Computed values

Calculations on the (001) surface of Ge1 Ni1 (P4/nmm) (film thickness 19.2 Å) with r²SCAN yield a mean distance to the nearest neighbour of 2.346 Å, a distance between the film's outermost nuclei of 17.59 Å and a shortest distance between two atoms of 2.307 Å.
With PET-OMat-S (machine-learned potential), we obtain for Hf3 N8 Ti5 (R-3m) an elastic constant C44 of 171.5 GPa and a Poisson's ratio (Hill average) of 0.255.
Calculations on a germanium-for-oxygen substitution (GeO) (next to 2 Cu and 1 Mo) in CuMoO₄-III (1 in every 16 substituted) with LDA+U (remark: not the ground state) yield a density of states within about 0.4 eV of the Fermi level of 0.123 states/eV per atom, a net spin moment of the cell of 0.002 μB and a largest spin moment on one atom of 0.008 μB.
In experiments on Cu2HgGeS4 (Pmn21), a = 7.688, b = 6.556, c = 6.314 Å (X-ray powder diffraction, on the paper's own axes). With r²SCAN, we obtain for wurtzite-stannite Cu2HgGeS4 (Pmn21) a lattice constant a of 7.704 Å, a lattice constant b of 6.544 Å and a lattice constant c of 6.315 Å.
Calculations on the (11-20) surface of Mg1 S2 Zn1 (P3m1) (film thickness 9.7 Å) with r²SCAN yield an electron affinity of 3.0 eV.
Calculations on the (010) surface of Ga1 Pd2 Pt3 (C2/m) (film thickness 8.4 Å) with HSE yield a density of states within about 0.2 eV of the Fermi level of 0.654 states/eV per atom.
Calculations on Al5 Cu2 Ir2 Ni1 (Amm2) with r²SCAN yield a formation energy of -0.6 eV per atom.
Calculations on the (11-20) surface of Sb1 Sc2 Se1 (R-3m) (film thickness 9.9 Å) with LDA yield a density of states within about 0.2 eV of the Fermi level of 0.520 states/eV per atom.
Calculations on the (010) surface of BaSn5Te6 (C2/m) (13.6 Å film) with r2SCAN+SOC yield an ionization potential of 4.9 eV.
Calculations on an indium-for-zirconium substitution (InZr) in Te4 Ti1 Zr1 (P2/m) (1 in every 4 substituted) with OFR2 yield a density of states within about 0.4 eV of the Fermi level of 0.405 states/eV per atom.
Calculations on W2TiMoTe8 (Pmm2) with r2SCAN+rVV10 yield a lattice constant a of 3.573 Å, a lattice constant b of 14.04 Å and a lattice constant c of 6.233 Å.
Calculations on the (100) surface of ScAgSe2 (P212121) (9.9 Å film) with GGA-PBEsol yield an ionization potential of 5.3 eV.
Calculations on a tantalum-for-strontium substitution (TaSr) (site 1 of 2) in Co1 Fe2 O9 Sr3 (P-3m1) (1 in every 9 substituted) with r²SCAN yield a lattice constant a of 5.353 Å, a lattice constant c of 6.545 Å, a mean distance from the doped site to its 12 nearest neighbours of 2.429 Å and a change in volume per atom of -2.090 %.
With GGA-PBEsol, we obtain for Al8 Co1 Rh1 Ru6 (Cmmm) an energy of mixing from Ru3CoAl4 and Ru3RhAl4 in the I4/mmm structure of 0.823 meV/atom.
Calculations on a neutral Y vacancy in Y2Sc4Ge3O2 (I4/mmm) (33-atom cell) with HISS yield a density of states within about 0.4 eV of the Fermi level of 0.296 states/eV per atom.
Calculations on a neutral P-on-Se antisite (site 2 of 2) in Y6GeP2Se3 (P-1) (36-atom cell) with r²SCAN yield a mean outward shift of the defect site's first shell of neighbours of -0.099 Å and a largest shift of a host atom of 0.105 Å.
With r²SCAN, we obtain for Be substituting for Sn in IrSn2 (Fm-3m) (3.12% Be) a lattice constant a of 6.345 Å, a mean distance from the doped site to its 4 nearest neighbours of 2.724 Å and a change in volume per atom of -0.972 %.
With r²SCAN, we obtain for TiRhCoZn (F-43m) a volume of 13 Å³ per atom.
Calculations on a manganese-for-cobalt substitution (MnCo) in Co3 Si1 (P6₃/mmc) (1 in every 18 substituted) with LDA yield a density of states within about 0.4 eV of the Fermi level of 1.336 states/eV per atom, a spin polarisation near the Fermi level of 0.10 %, a net spin moment of the cell of 2.683 μB and a largest spin moment on one atom of 1.769 μB.
Calculations on a gold-for-iridium substitution (AuIr) (site 1 of 2) in Al16 Ir7 Ti6 (Fm-3m) (1 in every 7 substituted) with optB86b-vdW yield a density of states within about 0.4 eV of the Fermi level of 0.425 states/eV per atom.
Calculations on a neutral missing cobalt atom (VCo) in Co1 Cu1 Ni1 O4 (Imma) (28-atom supercell, elemental reference states) with r²SCAN (remark: doubtful: the reference from which the result counts may be unsound) yield a formation energy of 4.5 eV.
Calculations on Br substituting for As in rock-salt InAs (Fm-3m) (1 in 16) with HSE03 (remark: doubtful) yield a density of states within about 0.4 eV of the Fermi level of 0.440 states/eV per atom.
With rev-vdW-DF2, we obtain for Pt1 Ru3 (P6₃/mmc) a density of states within about 0.4 eV of the Fermi level of 1.108 states/eV per atom.
With HSE, we obtain for the (100) surface of Ca4 S5 Sr1 (C2/m) (film thickness 17.5 Å) a calculated smallest direct gap of 2.205 eV.